At the MACE-MPA-0 (machine-learned potential) level, ordered Hf0.2Zr0.8O2 in R-3m, #166 shows a volume of 11.3 Å^3/atom. According to PW91, BaSnHf2O6 in P4/mmm, #123 has a volume of 14.5 Å^3/atom. According to PW91, hcp Co in P63/mmc (+0.8% biaxial strain in the (0001) plane) has a volume of 10.9 Å^3/atom. Measurements on unstrained Co (P63/mmc) find a volume of 11.07 Å³/atom (diffraction). At the MACE-MPA-0 (machine-learned potential) level, spinel cadmium aluminate (-1.6% uniaxial deformation along [001]) shows a volume of 10.8 Å^3/atom. According to PBE+D3(BJ), ordered Hg0.5Zn0.5S in R3m, #160 has a volume of 22.5 Å^3/atom. According to rigid-ion Morse (force field), ZrO2 in Pca21 (-0.5% biaxial strain in the (001) plane) has a volume of 11.3 Å^3/atom. When unstrained ZrO2 (Pca21) is measured, the volume is 11.28 Å³/atom (diffraction). According to MACE-MPA-0 (machine-learned potential), GeCdZn2O4 in Pm, #6 has a volume of 13.6 Å^3/atom. At the WC level, NiTi2 in Fm-3m, #225 shows a volume of 16.0 Å^3/atom. As measured, NiTi2 (Fd-3m) has a volume of 15.11 Å³/atom (diffraction). According to GGA-PBEsol, Hf3Zn in Pmm2, #25 has a volume of 19.6 Å^3/atom. At the GGA-PBE level, ordered Si0.5Ge0.5O2 in Cmmm, #65 shows a volume of 8.9 Å^3/atom. At the GGA-PBE level, MnNi2Ge2 in Cmcm shows a volume of 14.2 Å^3/atom. At the r²SCAN level, α-GeTe in R3m (-0.8% biaxial strain in the (11-20) plane) shows a volume of 27.3 Å^3/atom. Experimentally, unstrained GeTe (Fm-3m) has a volume of 27.27 Å³/atom (diffraction). At the DFT-LDA level, CuSnO2 in P4/nmm, #129 shows a volume of 13.4 Å^3/atom. At the r²SCAN level, La2FeAlO6 in Fm-3m, #225 shows a volume of 11.4 Å^3/atom. According to MACE-MPA-0 (machine-learned potential), Ba3ZrTi2O9 in Pmm2, #25 (-1% uniaxial deformation along [001]) has a volume of 14.1 Å^3/atom. At the r²SCAN level, BaSnZr2O6 in Pmm2, #25 ((001) in-plane biaxial strain of +1%) shows a volume of 14.9 Å^3/atom. At the r²SCAN+rVV10 level, B3 aluminum antimonide shows a volume of 29.3 Å^3/atom. As measured, it has a volume of 28.86 Å³/atom (diffraction). According to PBE+D3(BJ), TaMoS3Se in P3m1 (+2% biaxial strain in the (0001) plane) has a volume of 19.3 Å^3/atom. At the PBE+U level, Sr4Fe2In2O9 in Fmmm, #69 shows a volume of 16.4 Å^3/atom. According to WC, InAlO3 in Pm-3m, #221 has a volume of 10.0 Å^3/atom. At the revPBE level, Cr2F5 in C2/c shows a volume of 13.4 Å^3/atom. When it is measured, the volume is 12.85 Å³/atom (diffraction). At the GGA-PBEsol level, YF3 (yttrium fluoride) in Pm-3m, #221 shows a volume of 20.3 Å^3/atom. Measurements on YF3 (Pnma) find a volume of 11.95 Å³/atom (diffraction). According to GGA-PBE, ideal β-cristobalite GeO2 in Fd-3m has a volume of 21.3 Å^3/atom. Experiment gives GeO2 (P42/mnm) a volume of 9.20 Å³/atom (diffraction). At the MACE-MPA-0+D3(BJ) (machine-learned potential) level, PbSi2C3 in P3m1, #156 shows a volume of 12.9 Å^3/atom.